First-principles data

Calculations on rhombohedral MgPb4S2Se3 (No. 160) with HSE06 yield a calculated VBM–CBM gap of 1.3 eV.
Calculations on tetragonal GeSe2 (No. 122) (-1.5% biaxial strain in the (110) plane, other dimensions held) with HISS yield a calculated VBM–CBM gap of 2.9 eV. In the lab, unstrained GeSe2 (amorphous) shows an optical gap of 2.25 eV.
Calculations on monoclinic V2Hf2O7 (No. 12) with HSE06 yield a calculated VBM–CBM gap of 2.9 eV.
With v2-sregTM, we obtain for cubic BSe (No. 225) a calculated VBM–CBM gap of 0.0 eV.
Calculations on anticotunnite Li2O (+0.75% uniaxial strain along [001]) with PBEsol+D3(BJ) yield a calculated VBM–CBM gap of 5.6 eV. In the lab, unstrained Li2O (Fm-3m) shows a band gap of 8.0 eV (single crystal).
With HSE06, we obtain for tetragonal Nb5Se4 (No. 87) (+1% biaxial strain in the (110) plane) a calculated VBM–CBM gap of 0.0 eV. In experiments on unstrained Nb5Se4 (I4/m), the band gap is 0 eV (a metal, no gap).
With HSE06+D3, we obtain for orthorhombic C4H5NO3 (No. 19) (at 3 GPa) a calculated VBM–CBM gap of 5.7 eV.
With r2SCAN, we obtain for rhombohedral NaOsBr6 (No. 166) (at 1 GPa) a calculated VBM–CBM gap of 0.3 eV.